Calculated properties

When NaKSbH (space group P3m1, no. 156) is calculated with SOGGA (remark: doubtful), the mean electronic dielectric constant ε∞ is 6.262 and the directionally averaged long-wavelength refractive index is 2.502.
We ran DFT (PBEsol) on NaPtPS4 (space group I4/mcm) and found that its mean electronic dielectric constant ε∞ is 5.620 and its directionally averaged long-wavelength refractive index is 2.371.
We ran DFT (PBEsol) on ordered Mg0.2Zn0.8Se0.2Te0.8 (space group Imm2, no. 44) ([001] axis strained uniaxially by +1.2%) (remark: doubtful) and found that its mean electronic dielectric constant ε∞ is 8.049 and its directionally averaged long-wavelength refractive index is 2.837.
When ordered Cd0.5Zn0.5S0.75Se0.25 (space group Cmm2, no. 35) ([010] axis strained uniaxially by +3.6%) is calculated with DFT (PBEsol) (remark: doubtful), the mean electronic dielectric constant ε∞ is 6.682 and the directionally averaged long-wavelength refractive index is 2.585.
When AlAgSiTe4 (space group I-4, no. 82) is calculated with r2SCAN+D4, the mean electronic dielectric constant ε∞ is 8.581 and the directionally averaged long-wavelength refractive index is 2.929.
When GaKGeSe4 (space group I-4, no. 82) is calculated with r2SCAN meta-GGA, the mean electronic dielectric constant ε∞ is 5.281, the directionally averaged long-wavelength refractive index is 2.298 and the extraordinary minus ordinary refractive index is -0.065.
When Cu2TlKBrCl3 (space group P1, no. 1) is calculated with DFT (PBEsol), the mean electronic dielectric constant ε∞ is 4.003 and the directionally averaged long-wavelength refractive index is 2.001.
We ran r2SCAN meta-GGA on LaSrF5 (space group C2/c, no. 15) and found that its mean electronic dielectric constant ε∞ is 2.436 and its directionally averaged long-wavelength refractive index is 1.561.
When ordered Mg0.2Cd0.6Hg0.2S (space group R3m, no. 160) is calculated with DFT (PBEsol) (remark: doubtful), the mean electronic dielectric constant ε∞ is 6.764, the isotropic average of the lattice thermal conductivity tensor at 300 K is 3.304 W/m-K, the in-plane (⊥ c) lattice thermal conductivity at 300 K is 4.293 W/m-K, the κL,c(300 K) is 1.325 W/m-K, the mean κ_lat of the monoisotopic crystal at T = 300 K is 3.396 W/m-K and the directionally averaged long-wavelength refractive index is 2.601.
When ZnHgBeS3 (space group Imm2, no. 44) is calculated with DFT (PBEsol) (remark: doubtful), the mean electronic dielectric constant ε∞ is 7.060 and the directionally averaged long-wavelength refractive index is 2.657.
When CuCs5Sb2 (space group R-3m, no. 166) is calculated with EV93, the mean electronic dielectric constant ε∞ is 6.670 and the directionally averaged long-wavelength refractive index is 2.583.
We ran r2SCAN meta-GGA on AlAg2BTe2Se2 (space group C2, no. 5) and found that its mean electronic dielectric constant ε∞ is 7.929 and its directionally averaged long-wavelength refractive index is 2.816.
We ran DFT (PBEsol) on Pb2AlNbO6 (space group Fm-3m) (+1.2% shear strain between [001] and [110]) and found that its mean electronic dielectric constant ε∞ is 6.860 and its directionally averaged long-wavelength refractive index is 2.619.
We ran r2SCAN+D3(BJ) on Cs3PS3 (space group R3m, no. 160) ([1-100] axis strained uniaxially by -0.75%) and found that its mean electronic dielectric constant ε∞ is 3.698 and its directionally averaged long-wavelength refractive index is 1.923.
When α-Ga2O3 is calculated with r2SCAN+D3(BJ)-ATM, the mean electronic dielectric constant ε∞ is 4.005, the directionally averaged long-wavelength refractive index is 2.001 and the extraordinary minus ordinary refractive index is -0.030. Measurements on it find an electronic permittivity of 3.69 (α, corundum). Measurements on Ga2O3 (R-3c) find a refractive index of 2.01 (film, 269 nm, at 633 nm, spectroscopic ellipsometry).
When Ga2InCd3P3Se3 (space group Cm, no. 8) is calculated with DFT (PBEsol) (remark: doubtful), the mean electronic dielectric constant ε∞ is 9.990 and the directionally averaged long-wavelength refractive index is 3.161.
When HgNa2Rb2P2 (space group R-3m, no. 166) is calculated with DFT (PBEsol) (remark: doubtful), the mean electronic dielectric constant ε∞ is 5.264, the isotropic average of the lattice thermal conductivity tensor at 300 K is 0.615 W/m-K, the in-plane (⊥ c) lattice thermal conductivity at 300 K is 0.600 W/m-K, the κL,c(300 K) is 0.646 W/m-K, the mean κ_lat of the monoisotopic crystal at T = 300 K is 0.616 W/m-K and the directionally averaged long-wavelength refractive index is 2.294.
We ran DFT (PBEsol) on NiPtTi2Ge2 (space group R3m, no. 160) ([0001] axis strained uniaxially by +1%) (remark: doubtful) and found that its mean electronic dielectric constant ε∞ is 21.02 and its directionally averaged long-wavelength refractive index is 4.585.
When Ca2MgTe2S (space group Immm) is calculated with DFT (PBEsol), the mean electronic dielectric constant ε∞ is 6.675 and the directionally averaged long-wavelength refractive index is 2.584.
When MgCaSrAsSb (space group Cmc21, no. 36) is calculated with DFT (PBEsol) (remark: doubtful), the mean electronic dielectric constant ε∞ is 9.844, the isotropic average of the lattice thermal conductivity tensor at 300 K is 2.348 W/m-K, the mean κ_lat of the monoisotopic crystal at T = 300 K is 2.365 W/m-K and the directionally averaged long-wavelength refractive index is 3.138.
When Sn2SiN4 (space group P21/m, no. 11) is calculated with r2SCAN meta-GGA, the mean electronic dielectric constant ε∞ is 5.135 and the directionally averaged long-wavelength refractive index is 2.266.
We ran PBEsol+D3(BJ)-ATM on ScMgNS (space group P4/mmm, no. 123) (remark: doubtful) and found that its mean electronic dielectric constant ε∞ is 9.508 and its directionally averaged long-wavelength refractive index is 3.083.
We ran r2SCAN meta-GGA on monoclinic In2Ge2O7 and found that its mean electronic dielectric constant ε∞ is 3.583 and its directionally averaged long-wavelength refractive index is 1.893.
We ran DFT (PBEsol) on Mg2CdHgS2Se2 (space group Pmm2) (remark: doubtful) and found that its mean electronic dielectric constant ε∞ is 6.270 and its directionally averaged long-wavelength refractive index is 2.504.